DFT results

crystal; space group; functional; volume per atom [Å^3/atom]; lab value
HgIn2S3I2; C2; r²SCAN+rVV10; 30.5; -
Be12BC5; P4/mmm; DFT-r2SCAN; 6.9; -
AgCuWTe4; I222; DFT-r2SCAN; 31.2; -
monoclinic V6C5; C2/m; DFT-r2SCAN; 9.7; V6C5 (P3112): volume = 9.79 Å³/atom (diffraction)